First-principles data

monoclinic BaGeS3 [P21/c]; r2SCAN+rVV10; hydrostatic pressure coefficient of the energy gap -45.9 meV/GPa; calculated band-gap deformation potential dE_g/d ln V 1.73 eV; calculated change in the smallest direct energy gap per unit volumetric strain 1.51 eV; incompressibility K 37.6 GPa
Ba3W2O9 [R-3m]; DFT (r2SCAN); hydrostatic pressure coefficient of the energy gap 15.0 meV/GPa; calculated band-gap deformation potential dE_g/d ln V -1.62 eV; calculated change in the smallest direct energy gap per unit volumetric strain -1.79 eV; incompressibility K 108 GPa
InAs3O9 [Cc]; DFT (r2SCAN); hydrostatic pressure coefficient of the energy gap 39.6 meV/GPa; calculated band-gap deformation potential dE_g/d ln V -1.56 eV; calculated change in the smallest direct energy gap per unit volumetric strain -1.56 eV; incompressibility K 39.5 GPa
monoclinic SnBS3 [P21/c]; r2SCAN+rVV10; hydrostatic pressure coefficient of the energy gap -117 meV/GPa; calculated band-gap deformation potential dE_g/d ln V 2.45 eV; calculated change in the smallest direct energy gap per unit volumetric strain 2.12 eV; incompressibility K 21.0 GPa
hexagonal Zn3PrP3 [P63/mmc]; DFT (r2SCAN) (remark: 4f levels left out); hydrostatic pressure coefficient of the energy gap -32.4 meV/GPa; calculated band-gap deformation potential dE_g/d ln V 2.57 eV; calculated change in the smallest direct energy gap per unit volumetric strain 0.67 eV; incompressibility K 79.3 GPa
Li2EuGeS4 [I-42m]; DFT (r2SCAN); hydrostatic pressure coefficient of the energy gap -33.0 meV/GPa; calculated band-gap deformation potential dE_g/d ln V 1.46 eV; calculated change in the smallest direct energy gap per unit volumetric strain 1.44 eV; logarithmic derivative of the magnetic moment with respect to volume 0.02; incompressibility K 44.1 GPa
Al2VF9 [P-3m1]; r2SCAN+U; hydrostatic pressure coefficient of the energy gap -6.4 meV/GPa; calculated band-gap deformation potential dE_g/d ln V 0.82 eV; calculated change in the smallest direct energy gap per unit volumetric strain 0.58 eV; logarithmic derivative of the magnetic moment with respect to volume 0.04; incompressibility K 128 GPa
rhombohedral ordered Sr0.5Ca0.5F2 [R-3m]; DFT (r2SCAN); hydrostatic pressure coefficient of the energy gap 67.7 meV/GPa; calculated band-gap deformation potential dE_g/d ln V -5.50 eV; calculated change in the smallest direct energy gap per unit volumetric strain -5.58 eV; incompressibility K 81.2 GPa
orthorhombic YbBr2 [Pbca]; r2SCAN+rVV10; hydrostatic pressure coefficient of the energy gap 102 meV/GPa; calculated band-gap deformation potential dE_g/d ln V -3.31 eV; calculated change in the smallest direct energy gap per unit volumetric strain -3.28 eV; incompressibility K 32.5 GPa
wurtzite BeTe [P63mc]; DFT (r2SCAN); hydrostatic pressure coefficient of the energy gap -29.6 meV/GPa; calculated band-gap deformation potential dE_g/d ln V 1.74 eV; calculated change in the smallest direct energy gap per unit volumetric strain -2.36 eV; incompressibility K 58.9 GPa [measured: BeTe (zinc blende (B3), F-43m): bulk modulus 66.8 GPa (powder, 300 K)]
scheelite LuNbO4 [I41/a]; DFT (r2SCAN); hydrostatic pressure coefficient of the energy gap 1.9 meV/GPa; calculated band-gap deformation potential dE_g/d ln V -0.28 eV; calculated change in the smallest direct energy gap per unit volumetric strain -0.68 eV; incompressibility K 150 GPa
monoclinic K2PtC4N4Cl2 [P21/c]; DFT (r2SCAN); hydrostatic pressure coefficient of the energy gap -65.5 meV/GPa; calculated band-gap deformation potential dE_g/d ln V 0.85 eV; calculated change in the smallest direct energy gap per unit volumetric strain 0.85 eV; incompressibility K 12.9 GPa
Y3Si3O10F [P21/c]; DFT (r2SCAN); hydrostatic pressure coefficient of the energy gap 34.3 meV/GPa; calculated band-gap deformation potential dE_g/d ln V -4.44 eV; calculated change in the smallest direct energy gap per unit volumetric strain -4.47 eV; incompressibility K 129 GPa
orthorhombic ZnCa3O4 [Cmmm]; DFT (r2SCAN); hydrostatic pressure coefficient of the energy gap 56.1 meV/GPa; calculated band-gap deformation potential dE_g/d ln V -7.10 eV; calculated change in the smallest direct energy gap per unit volumetric strain -7.84 eV; incompressibility K 127 GPa
monoclinic MnSeO4·H2O [C2/c]; r2SCAN+U; hydrostatic pressure coefficient of the energy gap -26.2 meV/GPa; calculated band-gap deformation potential dE_g/d ln V 0.98 eV; calculated change in the smallest direct energy gap per unit volumetric strain 0.52 eV; logarithmic derivative of the magnetic moment with respect to volume 0.02; incompressibility K 37.5 GPa
chalcopyrite ZnSiAs2; DFT (r2SCAN); hydrostatic pressure coefficient of the energy gap -24.9 meV/GPa; calculated band-gap deformation potential dE_g/d ln V 1.92 eV; calculated change in the smallest direct energy gap per unit volumetric strain 1.92 eV; incompressibility K 77.1 GPa [measured: pressure slope of the gap 16 meV/GPa (300 K, absorption)]